Simulation summary

Sn(100) on Al2O3(0001) (corundum structure) by r2SCAN+rVV10 (remark: this method failed a lab check: a work of adhesion's change between two substrates) → separation work 0.670 J/m^2, work of adhesion (capped at twice the metal surface energy) 0.665 J/m^2, equilibrium contact angle 83.1 deg; vs experimental value: Sn on Al2O3: work of adhesion = 0.204 J/m² (liquid metal, at metal's melting point)
cubic Cu(111) covered by cubic Ra(110), coincidence cell 4 by r2SCAN+rVV10 → ideal work of separation (W_sep) 1.70 J/m^2, shortest nearest-neighbour distance across the interface 2.94 Å, contact potential difference (CPD) -2.58 eV
PtSeS/W0.75Mo0.25Se2 vdW heterojunction by HSE06 with r2SCAN's spin-orbit shift → calculated bandgap of W0.75Mo0.25Se2 1.74 eV, calculated bandgap of PtSeS 2.11 eV
Bi4Ge3O12 (I-43d) by r2SCAN meta-GGA → cell volume per atom 15.4 Å³ per atom; vs experimental value: volume = 15.22 Å³/atom (diffraction)
brannerite-type ZnV2O6 (C2/m) by r2SCAN meta-GGA → G-modulus 37 GPa, elastic modulus 93 GPa
tetragonal ZrO2(100)/cubic BN(110) heterojunction by r2SCAN+rVV10 with HSE06 band edges → VBM of ZrO2 relative to BN -1.67 eV, CBM of ZrO2 relative to BN -1.77 eV
monoclinic In2Si2O7(010)/cubic Si(111) heterojunction, coincidence cell 3 by r2SCAN+rVV10 with HSE06 band edges → VBM of In2Si2O7 relative to Si -3.63 eV, CBM of In2Si2O7 relative to Si 0.0340 eV
Fm-3m Pt(111) on P63mc BeO(0001)B, fit 3 by r2SCAN+rVV10 (remark: this method failed a lab check: work of separation) → ideal work of separation (W_sep) 1.50 J/m^2
rhombohedral MgAl2Se4(0001) covered by cubic SrHg(100), coincidence cell 2 by r2SCAN+rVV10 (remark: this method failed a lab check: work of separation) → ideal work of separation (W_sep) 0.334 J/m^2
Fm-3m NbN(100) on P63/mmc BN(0001) by r2SCAN+rVV10 (remark: this method failed a lab check: work of separation) → ideal work of separation (W_sep) 0.493 J/m^2
PdTe2–1L SnSe interface by r2SCAN+rVV10 with HSE06 band edges (remark: this method failed a lab check: a barrier's change between two contacts, against spectra) → Schottky barrier height for electrons 1.10 eV, Schottky barrier height for holes 0.446 eV
cubic SrTiO3(100) covered by cubic BaO(100) by r2SCAN+rVV10 → ideal work of separation (W_sep) 2.95 J/m^2, shortest nearest-neighbour distance across the interface 1.98 Å, interface dipole potential step ΔV -2.88 eV
Ga–AlAs(001) interface by r2SCAN with HSE06 band edges (remark: this method failed a lab check: a barrier's change between two contacts on one III–V crystal; this method failed a lab check: a barrier's change between two nitrides or other such compounds on Si or Ge) → Schottky barrier height for electrons 0.985 eV, Schottky barrier height for holes 1.01 eV
tetragonal BiOF(001) covered by monoclinic SrGeO3(100), coincidence cell 2 by r2SCAN+rVV10 → ideal work of separation (W_sep) 0.542 J/m^2, shortest nearest-neighbour distance across the interface 2.37 Å, interface dipole potential step ΔV -1.01 eV
cubic NdS(100)/hexagonal WSe2(0001) contact by r2SCAN+rVV10 with HSE06 band edges (remark: this method failed a lab check: a barrier's change between two metals on one substrate; 4f levels left out) → Schottky barrier height for electrons 0.360 eV, Schottky barrier height for holes 1.06 eV
cubic CdSe(111)A covered by cubic Au(111), coincidence cell 4 by r2SCAN+rVV10 (remark: this method failed a lab check: work of separation) → ideal work of separation (W_sep) 1.03 J/m^2